| compound | space group | functional | result | experiment |
|---|---|---|---|---|
| BaBi₃Ca | No. 52 | r2SCAN+rVV10 | Ba 5d contribution to N(E_F) in states per eV per Ba atom 0.15; Ca 3d contribution to N(E_F) in states per eV per Ca atom 0.092; Bi 6s contribution to N(E_F) in states per eV per Bi atom 0.024; Bi 6p contribution to N(E_F) in states per eV per Bi atom 0.28 | - |
| BMnTi | No. 189 | DFT (r2SCAN) | volume per atom 11 Å^3/atom | - |
| InSn₂Y | No. 123 | DFT (r2SCAN) | density of states at the Fermi level 0.42 per eV per atom | - |
| NiPt₈ | No. 139 | DFT (r2SCAN) | density ρ 19.8 g/cm3 | - |
| FeLaSn₂ | No. 2 | DFT (r2SCAN) | d(log moment)/d(log volume) 0.64; bulk modulus B 66.7 GPa | - |
| Ca₃Be₂(HPO₄)₂(PO₄)₂·4H₂O | No. 2 | DFT (r2SCAN) | B_0 57 GPa | - |
| Pt₇Si₂Zr | No. 139 | DFT (r2SCAN) | bandgap calculated with spin–orbit coupling (SOC) 0.00 eV | - |
| Fr2NaCrCl6 | Fm-3m | r2SCAN+U+rVV10 | highest spin moment in any atom-centred sphere 2.75 μB | - |
| FeInNpO₆ | No. 102 | r2SCAN+U | electron occupation of the 6d subshell per neptunium atom 1.6; centroid of the occupied Np 6d PDOS (E_VBM = 0) -3.72 eV; electron occupation of the 5f subshell per neptunium atom 3.5; centroid of the occupied Np 5f PDOS (E_VBM = 0) -1.75 eV; electron occupation of the 2p subshell per oxygen atom 4.7; centroid of the occupied O 2p PDOS (E_VBM = 0) -2.55 eV | - |
| B₂O₆PoSr | No. 148 | DFT (r2SCAN) | E_hull 20 meV per atom; atomisation energy per atom 5.69 eV atom⁻¹; density ρ 5.21 g/cm3; DFT+SOC formation energy -2.279 eV atom⁻¹ | - |
| MnO₆Sc₂Sn | No. 146 | hybrid DFT (HSE06) | calculated VBM–CBM gap 3.6 eV | - |
| Bi₂NdNi₂ | No. 129 | DFT (r2SCAN) | electron occupation of the 6p subshell per bismuth atom 3.5; occupied Bi 6p band center relative to the Fermi level -3.69 eV | - |
| Mn₂O₃ | No. 148 | r2SCAN+U | calculated minimum direct band gap 0.18 eV | Mn2O3 (ζ, perovskite, P-1): band gap 0.45 eV (direct) |
| CrRhIr | I4mm | DFT (r2SCAN) | net magnetization 0.0 μ_B/atom | - |
| AgAlCu | No. 12 | DFT (r2SCAN) | resistivity × MFP, worst axis 11.2 ×10⁻¹⁶ Ω m² | - |
| B₄Ru₁₀Sc₃Ta₃ | No. 38 | DFT (r2SCAN) | resistivity × MFP, worst axis 23.7 ×10⁻¹⁶ Ω m² | - |
| Nb₅W₄ | No. 139 | DFT (r2SCAN) | unscreened free-carrier plasma energy ħω_p 6.59 eV; minimum unscreened plasma energy over polarizations 6.09 eV; ħω of the lowest plasmon 14.38 eV; LSPR quality factor −ε′/ε″ (λ = 633 nm) 0.10; total solar absorptance of an opaque surface 33 %; light transmittance τ_v of a 10 nm layer 19 % | - |
| LaNiOs | No. 74 | DFT (r2SCAN) | density of states at the Fermi level 0.66 per eV per atom | - |
| Ce₅O₁₂Zr₂ | No. 12 | r2SCAN+U | Ce 5d contribution to N(E_F) in states per eV per Ce atom 0.020; Ce 4f contribution to N(E_F) in states per eV per Ce atom 3.08; Zr 4d contribution to N(E_F) in states per eV per Zr atom 0.011; O 2p contribution to N(E_F) in states per eV per O atom 0.031 | - |
| FeMg₃Y₄ | No. 123 | DFT (r2SCAN) | real permittivity ε′ at 633 nm -1.5; ε″(633 nm) 14 | - |
| CsCl-type FeTi | - | DFT (r2SCAN) | volume per atom 13 Å^3/atom | volume 13.18 Å³/atom (diffraction) |
| Sr5Ga2As | I4/mcm | DFT (r2SCAN) | interstitial electron count per f.u. 0.24 | - |
| ordered Ba₀.₇₅Ca₀.₂₅Au | No. 123 | DFT (r2SCAN) | G 16.5 GPa; Young's modulus of elasticity 43.3 GPa; Poisson's ratio 0.32; density ρ 8.71 g/cm3; bulk modulus B 39.4 GPa; A_U 0.15 | - |
| KRh2SbP | I4mm | DFT (r2SCAN) | density of states at the Fermi level 0.27 per eV per atom | - |